Relaxed structures from a DFT study of interstitial Mo in HfSiO4 (I41/amd)

They can include metastable forms and reference structures, such as a clean host or a free molecule. Learned potentials proposed many of the starting structures, and made any amorphous part.

A periodic cell (Hf16MoO64Si16, charge +4, atomic moments summing to 1.8 μB), relaxed in r2SCAN with forces of up to 0.22 eV/Å left:
97
Lattice="6.5812 -6.5812 5.9708 6.5812 6.5812 5.9708 -6.5812 -6.5812 5.9708" pbc="T T T"
O 1.25 -1.814 2.584
O -1.2 -1.824 2.665
Si 0.115 -1.798 3.705
Hf 3.354 1.534 3.849
O 3.268 -2.895 4.142
O 3.271 -0.485 4.143
O -0.03 -0.309 4.403
O 0.062 -2.849 4.894
Hf 0.01 -4.965 5.23
Si 3.257 -1.697 5.22
O -4.537 -5.109 5.609
O 2.073 -4.979 5.649
O 4.52 -4.852 5.633
O -2.08 -4.873 5.674
O 2.076 1.581 5.652
O 4.506 1.559 5.665
O 4.476 -1.699 6.291
O 2.044 -1.628 6.289
Hf 6.507 -1.609 6.563
Hf 6.638 4.798 6.62
Si -3.326 -5.043 6.665
Si 3.299 -4.898 6.699
Si 3.276 1.566 6.736
Hf 0.036 -1.721 6.781
O 6.769 -3.681 7.031
O 6.423 -6.314 7.11
O -0.021 -6.182 7.103
O 6.552 2.775 7.096
O 0.013 -3.753 7.166
O 6.614 0.36 7.163
O 3.475 -6.201 7.698
O -3.7 -3.706 7.662
O -3.264 -6.13 7.847
O 3.207 -3.741 7.83
O 3.303 0.375 7.813
O 3.265 2.786 7.804
Hf 3.2 -8.384 8.135
Hf -3.268 -8.255 8.196
Si -0.022 -4.992 8.206
Si 7.855 -3.673 8.184
Hf 3.298 -1.654 8.209
Si 6.574 1.599 8.225
O -1.216 -8.26 8.589
O 1.218 -8.2 8.601
Mo 5.354 -6.328 8.643
O -1.183 -1.695 8.613
O 1.233 -1.666 8.615
O 5.387 -1.666 8.574
O 7.804 -2.048 8.676
O 1.185 -5.043 9.297
O -1.242 -4.932 9.278
O 7.858 -4.744 9.349
O 5.361 1.649 9.307
O 7.793 1.648 9.298
O 5.24 -4.687 9.455
Si -0.013 -8.265 9.66
Si 0.034 -1.688 9.699
Si 6.497 -1.676 9.729
Hf 3.274 1.623 9.701
Hf 9.869 1.649 9.723
Hf 3.151 -4.795 9.82
O 3.53 -6.977 10.036
O 9.942 -2.914 10.046
O 3.225 -9.427 10.108
O 3.255 -2.811 10.138
O 9.876 -0.477 10.098
O 3.36 -0.416 10.101
O -0.003 -9.476 10.727
O -0.062 -7.038 10.742
O 0.053 -2.93 10.746
O 6.638 -0.429 10.719
O 6.51 -2.848 10.839
O -0.002 -0.491 10.773
Hf -0.022 -11.579 11.172
Si 3.328 -8.194 11.168
Hf -0.021 -4.982 11.203
Hf 6.568 -4.876 11.235
Si 9.896 -1.72 11.161
Si 3.313 -1.591 11.204
O 2.049 -4.934 11.64
O 4.485 -4.941 11.672
O 2.094 -8.091 12.238
O 8.66 -1.73 12.238
O 4.536 -8.243 12.277
O 11.09 -1.769 12.265
O 2.097 -1.613 12.265
O 4.522 -1.617 12.275
Si 3.274 -4.925 12.726
Hf 6.573 -1.664 12.687
O 6.566 -6.201 13.031
O 6.598 -3.755 13.114
O 3.251 -6.145 13.802
O 3.287 -3.72 13.79
Hf 3.421 -8.112 14.165
Si 6.574 -5.005 14.163
O 5.357 -5.022 15.245
O 7.79 -5.006 15.242

A periodic cell (Hf42MoO168Si42, charge +4, atomic moments summing to 1.8 μB), relaxed in r2SCAN with forces of up to 0.11 eV/Å left:
253
Lattice="-13.1625 0 5.9708 -6.5812 -13.1625 0 3.2906 3.2906 14.927" pbc="T T T"
O -4.536 -8.146 0.388
Si -3.288 -4.946 0.724
O -6.726 -12.862 1.135
O -6.413 -10.229 1.082
O -9.677 -12.728 1.734
O -3.278 -6.138 1.84
O -3.304 -3.747 1.823
Si -5.321 -10.22 2.232
Si -6.567 -4.911 2.233
Hf -3.381 -1.758 2.172
O -7.797 -8.202 2.611
O -5.372 -8.61 2.749
O -1.177 -1.778 2.667
O -5.352 -1.598 2.658
Mo -1.216 0.286 2.667
O -11.981 -11.535 3.324
O -7.782 -4.911 3.309
O -5.342 -4.905 3.304
O -5.308 -11.295 3.399
O -7.922 -11.244 3.491
Hf -9.863 -4.901 3.721
Si -6.586 -1.621 3.728
Si -6.692 -8.223 3.775
Hf -3.288 -4.909 3.767
Hf -10.023 -11.325 3.87
O -9.855 -6.959 4.137
O -3.306 -7.026 4.121
O -9.841 -2.848 4.131
O -3.286 -2.804 4.118
O -3.047 -0.354 4.06
O -9.909 -9.35 4.184
O -0.013 -0.269 4.388
O -6.524 -6.971 4.748
O -13.156 -9.455 4.821
O -13.173 -7.035 4.825
O -6.554 -2.837 4.802
O -6.588 -0.405 4.807
O -6.677 -9.397 4.884
Hf -13.149 -4.98 5.207
Hf -6.578 -4.901 5.212
Si -9.816 -1.633 5.201
Si -3.203 -1.579 5.193
Hf -13.216 -11.514 5.251
Hf -6.589 -11.425 5.282
Si -9.866 -8.129 5.258
O -17.725 -11.678 5.626
O -11.082 -4.935 5.637
O -8.644 -4.927 5.629
O -4.494 -4.918 5.617
O -2.071 -4.918 5.625
O -15.271 -11.466 5.696
O -11.117 -11.484 5.677
O -8.68 -11.485 5.709
O -4.449 -1.538 6.237
O -15.262 -8.266 6.337
O -4.511 -8.263 6.27
O -11.082 -8.179 6.322
O -8.641 -8.164 6.316
O -11.04 -1.631 6.271
O -8.617 -1.624 6.301
O -1.997 -1.606 6.276
Hf -13.08 -1.765 6.589
Si -16.517 -11.635 6.682
Hf -13.126 -8.237 6.71
Si -9.86 -4.939 6.71
Si -3.287 -4.923 6.713
Hf -6.536 -1.634 6.702
Si -9.893 -11.498 6.774
Hf -6.57 -8.197 6.762
O -13.172 -10.295 7.145
O -6.563 -10.315 7.143
O -13.175 -6.185 7.141
O -6.574 -6.135 7.102
O -13.16 -3.767 7.1
O -6.565 -3.702 7.113
O -6.593 0.439 7.132
O 0.004 0.407 7.061
O -16.871 -10.294 7.69
O -9.896 -10.277 7.831
O -9.871 -6.146 7.801
O -3.296 -6.147 7.778
O -9.846 -3.719 7.784
O -3.287 -3.694 7.773
O -3.311 0.438 7.824
O -9.863 0.443 7.862
Si -13.158 -11.514 8.221
Hf -9.855 -8.211 8.238
Hf -3.284 -8.223 8.204
Hf -16.311 -8.105 8.215
Si -13.162 -4.963 8.209
Si -6.581 -4.922 8.192
Hf -9.806 -1.69 8.194
Hf -3.281 -1.63 8.215
Si 0.006 1.601 8.198
O -14.345 -8.235 8.624
O -11.929 -8.237 8.626
O -7.783 -8.227 8.623
O -5.36 -8.222 8.611
O -11.886 -1.782 8.555
O -1.202 -1.659 8.64
O -7.772 -1.643 8.618
O -5.345 -1.636 8.595
O -14.401 -11.481 9.275
O -11.952 -11.522 9.305
O -14.38 -4.916 9.29
O -11.951 -4.928 9.292
O -7.797 -4.933 9.274
O -5.366 -4.931 9.266
O -1.212 1.608 9.271
O 1.22 1.598 9.273
Hf -9.86 -11.51 9.72
Si -13.123 -8.242 9.716
Si -6.568 -8.233 9.706
Hf -9.864 -4.952 9.698
Hf -3.304 -4.931 9.684
Si -13.02 -1.767 9.681
Si 0.006 -1.661 9.735
Si -6.553 -1.641 9.694
Hf -16.37 -11.616 9.848
O -16.381 -9.461 10.066
O -9.858 -9.441 10.132
O -9.868 -7.014 10.121
O -3.304 -7.008 10.105
O -9.865 -2.884 10.117
O -3.291 -2.854 10.103
O -9.88 -0.473 10.136
O -3.277 -0.426 10.114
O -13.153 -9.456 10.786
O -6.573 -9.453 10.777
O -13.16 -7.015 10.775
O -6.576 -7.016 10.781
O -6.563 -2.855 10.77
O -6.577 -0.42 10.768
O 0.007 -0.441 10.797
O -13.091 -2.829 10.858
Si -16.443 -8.258 11.179
Si -9.869 -8.226 11.209
Si -3.309 -8.226 11.181
Hf -13.149 -4.971 11.208
Hf -6.597 -4.933 11.169
Si -9.873 -1.692 11.218
Si -3.284 -1.643 11.19
Hf -6.536 1.64 11.215
Hf 0.009 1.637 11.185
O -15.224 -11.558 11.64
O -17.653 -11.542 11.639
O -11.096 -4.947 11.608
O -8.667 -4.938 11.599
O -4.53 -4.929 11.574
O -2.089 -4.92 11.595
O 2.08 1.63 11.589
O -4.487 1.654 11.612
O -2.055 1.661 11.609
O -15.235 -8.234 12.261
O -11.091 -8.224 12.281
O -8.656 -8.223 12.289
O -4.516 -8.236 12.277
O -8.659 -1.665 12.288
O -11.113 -1.627 12.269
O -4.502 -1.627 12.268
O -2.073 -1.644 12.279
Si -3.319 -4.929 12.641
Hf -13.16 -8.242 12.694
Hf -6.595 -8.217 12.671
Si -9.878 -4.94 12.687
Hf 0.006 -1.653 12.687
Hf -6.574 -1.648 12.676
Si -9.862 1.628 12.731
Si -3.268 1.666 12.687
Hf -13.137 -1.719 12.802
O -13.156 -10.31 13.097
O -6.546 -10.286 13.12
O -13.171 -6.169 13.093
O -6.625 -6.147 13.085
O -13.168 -3.751 13.128
O -6.603 -3.713 13.083
O -6.563 0.423 13.096
O 0.005 0.427 13.095
O -3.322 -6.134 13.732
O -3.338 -3.704 13.731
O -16.444 -10.304 13.776
O -9.863 -10.291 13.777
O -9.877 -6.15 13.774
O -9.894 -3.719 13.762
O -9.862 0.411 13.792
O -3.28 0.447 13.763
Hf -9.884 -8.215 14.185
Hf -3.327 -8.246 14.151
Si -13.176 -4.976 14.197
Si -6.644 -4.928 14.153
Hf -9.847 -1.657 14.206
Hf -3.289 -1.601 14.153
Si -6.582 1.637 14.177
Si 0.021 1.642 14.17
O -14.383 -8.225 14.585
O -11.954 -8.224 14.598
O -7.803 -8.227 14.614
O -5.352 -8.095 14.602
O -11.943 -1.667 14.617
O -1.218 -1.654 14.592
O -7.784 -1.642 14.588
O -5.346 -1.647 14.591
O -5.421 -4.937 15.236
O -14.394 -4.957 15.264
O -11.963 -4.961 15.275
O -7.83 -4.92 15.263
O -7.794 1.639 15.254
O -5.364 1.648 15.255
O -1.207 1.642 15.257
O 1.225 1.577 15.272
Hf -3.401 -4.841 15.519
Si -13.174 -8.223 15.67
Si -6.579 -8.133 15.657
Hf -9.904 -4.939 15.673
Si -6.567 -1.63 15.662
Hf -9.865 1.638 15.674
Hf -3.316 1.664 15.656
O -16.463 -9.444 16.079
O -9.891 -9.439 16.097
O -9.892 -7.007 16.099
O -9.872 -2.873 16.087
O -3.254 -2.869 16.108
O -9.86 -0.441 16.096
O -3.273 -0.416 16.071
O -13.175 -9.439 16.748
O -6.57 -2.848 16.741
O -6.572 -0.419 16.745
O -13.182 -7.015 16.764
O -6.653 -6.985 16.799
O -13.165 -2.878 16.774
Hf -6.574 1.65 17.149
Si -9.918 -8.223 17.172
Hf -13.182 -4.944 17.179
Hf -6.632 -4.88 17.157
Si -9.865 -1.659 17.169
O -11.113 -4.957 17.596
O -8.671 -4.928 17.589
O -8.639 1.647 17.563
O -4.494 1.649 17.564
O -15.262 -8.223 18.242
O -8.646 -1.669 18.247
O -11.118 -8.213 18.272
O -11.079 -1.668 18.253
Hf -13.199 -8.229 18.624
Si -9.861 1.635 18.621
Si -9.892 -4.952 18.661
O -13.237 -6.172 19.12
O -13.169 -3.731 19.092
O -6.531 2.876 19.057
O -9.839 0.405 19.697
O -9.874 2.837 19.714
Si -13.205 -4.937 20.177
O -11.938 -1.659 20.566

A periodic cell (Hf16MoO64Si16, charge +4, net moment 2 μB), relaxed in HSE06 with forces of up to 0.20 eV/Å left:
97
Lattice="6.5812 -6.5812 5.9708 6.5812 6.5812 5.9708 -6.5812 -6.5812 5.9708" pbc="T T T"
O 1.243 -1.815 2.582
O -1.201 -1.805 2.666
Si 0.113 -1.795 3.701
Hf 3.35 1.536 3.851
O 3.266 -2.89 4.145
O 3.268 -0.489 4.145
O -0.034 -0.31 4.388
O 0.059 -2.844 4.887
Hf 0.009 -4.966 5.23
Si 3.257 -1.696 5.22
O -4.534 -5.111 5.61
O 4.519 -4.849 5.634
O 2.081 -4.985 5.657
O -2.086 -4.869 5.679
O 2.077 1.58 5.658
O 4.501 1.559 5.671
O 4.472 -1.7 6.289
O 2.047 -1.627 6.287
Hf 6.51 -1.612 6.561
Hf 6.637 4.798 6.618
Si -3.329 -5.042 6.667
Si 3.307 -4.9 6.701
Si 3.275 1.567 6.739
Hf 0.036 -1.721 6.78
O 6.774 -3.685 7.033
O 6.412 -6.31 7.118
O -0.021 -6.178 7.105
O 6.547 2.773 7.102
O 0.01 -3.758 7.164
O 6.616 0.362 7.167
O 3.509 -6.198 7.7
O -3.707 -3.706 7.66
O -3.268 -6.122 7.848
O 3.208 -3.749 7.83
O 3.301 0.38 7.814
O 3.266 2.787 7.802
Hf 3.203 -8.377 8.135
Hf -3.269 -8.252 8.197
Si -0.024 -4.991 8.206
Si 7.853 -3.675 8.186
Hf 3.301 -1.658 8.209
Si 6.574 1.598 8.226
O -1.213 -8.261 8.59
O 1.216 -8.197 8.602
Mo 5.364 -6.332 8.641
O -1.18 -1.698 8.615
O 1.231 -1.67 8.617
O 5.396 -1.671 8.573
O 7.804 -2.055 8.678
O 1.182 -5.049 9.293
O -1.241 -4.929 9.275
O 7.853 -4.744 9.346
O 7.787 1.647 9.299
O 5.365 1.651 9.308
O 5.241 -4.71 9.454
Si -0.013 -8.266 9.658
Si 0.035 -1.692 9.697
Si 6.499 -1.682 9.728
Hf 3.276 1.626 9.702
Hf 9.867 1.649 9.726
Hf 3.152 -4.8 9.824
O 3.539 -6.977 10.035
O 9.94 -2.908 10.045
O 3.227 -9.417 10.11
O 3.261 -2.81 10.141
O 9.876 -0.48 10.1
O 3.363 -0.419 10.102
O -0.002 -9.472 10.724
O -0.062 -7.041 10.735
O 0.055 -2.929 10.742
O 6.641 -0.437 10.715
O 6.504 -2.85 10.834
O -0.002 -0.497 10.768
Hf -0.023 -11.581 11.171
Si 3.331 -8.186 11.166
Hf -0.023 -4.984 11.204
Hf 6.564 -4.881 11.236
Si 9.896 -1.72 11.16
Si 3.315 -1.59 11.203
O 2.049 -4.934 11.646
O 4.477 -4.941 11.679
O 2.101 -8.089 12.235
O 8.663 -1.727 12.233
O 4.535 -8.238 12.272
O 11.087 -1.768 12.26
O 2.102 -1.608 12.262
O 4.519 -1.611 12.273
Si 3.269 -4.923 12.73
Hf 6.574 -1.663 12.686
O 6.564 -6.198 13.035
O 6.597 -3.759 13.117
O 3.246 -6.14 13.802
O 3.284 -3.722 13.792
Hf 3.419 -8.113 14.163
Si 6.573 -5.005 14.164
O 5.36 -5.024 15.242
O 7.784 -5.006 15.241

A periodic cell (Hf16MoO64Si16, charge +4, net moment 2 μB), relaxed in DD-RSH-CAM:
97
Lattice="6.5812 -6.5812 5.9708 6.5812 6.5812 5.9708 -6.5812 -6.5812 5.9708" pbc="T T T"
O 1.235 -1.816 2.581
O -1.196 -1.783 2.666
Si 0.114 -1.79 3.697
Hf 3.351 1.533 3.859
O 3.268 -0.495 4.147
O 3.265 -2.882 4.15
O -0.026 -0.309 4.368
O 0.056 -2.831 4.881
Hf 0.009 -4.969 5.23
Si 3.258 -1.694 5.221
O -4.526 -5.105 5.606
O 4.513 -4.848 5.635
O 2.09 -4.986 5.66
O -2.098 -4.877 5.681
O 2.085 1.578 5.661
O 4.493 1.557 5.673
O 4.466 -1.694 6.287
O 2.056 -1.634 6.286
Hf 6.507 -1.607 6.552
Hf 6.641 4.794 6.607
Si -3.335 -5.039 6.667
Si 3.31 -4.902 6.702
Si 3.274 1.564 6.739
Hf 0.041 -1.728 6.786
O 6.798 -3.676 7.031
O 6.411 -6.317 7.103
O -0.02 -6.172 7.108
O 6.544 2.766 7.107
O 0.005 -3.769 7.163
O 6.613 0.37 7.166
O 3.521 -6.193 7.696
O -3.275 -6.111 7.845
O 3.216 -3.759 7.829
O 3.299 0.385 7.813
O 3.266 2.775 7.801
Hf 3.191 -8.392 8.132
Hf -3.271 -8.254 8.198
Si -0.023 -4.992 8.207
Si 7.863 -3.663 8.186
Hf 3.303 -1.658 8.21
Si 6.573 1.597 8.226
O -1.208 -8.259 8.59
O 1.204 -8.208 8.601
Mo 5.373 -6.327 8.628
O -1.17 -1.698 8.614
O 1.225 -1.682 8.616
O 5.405 -1.67 8.576
O 7.8 -2.06 8.684
O 1.174 -5.039 9.292
O -1.234 -4.935 9.275
O 7.857 -4.717 9.349
O 5.373 1.645 9.307
O 7.777 1.642 9.3
O 5.232 -4.731 9.475
Si -0.017 -8.265 9.656
Si 0.037 -1.695 9.694
Si 6.499 -1.686 9.729
Hf 3.276 1.62 9.701
Hf 9.866 1.653 9.727
Hf 3.147 -4.791 9.842
O 3.529 -6.983 10.035
O 9.941 -2.901 10.048
O 3.235 -9.41 10.109
O 3.265 -2.802 10.143
O 9.882 -0.489 10.102
O 3.357 -0.428 10.104
O -0.01 -9.461 10.722
O -0.057 -7.047 10.731
O 0.051 -2.923 10.739
O 6.636 -0.448 10.715
O 6.498 -2.844 10.834
O 0.005 -0.507 10.758
Hf -0.02 -11.583 11.167
Si 3.334 -8.185 11.164
Hf -0.025 -4.983 11.206
Hf 6.559 -4.877 11.241
Si 9.896 -1.721 11.16
Si 3.314 -1.592 11.203
O 2.051 -4.93 11.655
O 4.465 -4.934 11.693
O 2.113 -8.091 12.234
O 8.67 -1.727 12.231
O 4.531 -8.233 12.268
O 11.079 -1.772 12.259
O 2.109 -1.615 12.259
O 4.508 -1.611 12.273
Si 3.264 -4.921 12.737
Hf 6.568 -1.663 12.686
O 6.565 -6.193 13.039
O 6.594 -3.769 13.117
O 2.869 -10.291 13.628
O 3.248 -6.131 13.805
O 3.276 -3.728 13.798
Hf 3.428 -8.103 14.163
Si 6.572 -5.006 14.163
O 5.368 -5.022 15.241
O 7.775 -5.003 15.238
